Simulation summary

## red copper oxide(111) surface (Pn3̄m, cubic), 7.3 Å thick
GGA-PBEsol results
valence band maximum below the vacuum level: 4.87 eV
experimental value: ionisation energy 5.62 eV (cuprite, simple cubic, (111) face, 300 K, photoemission with 6 eV laser light)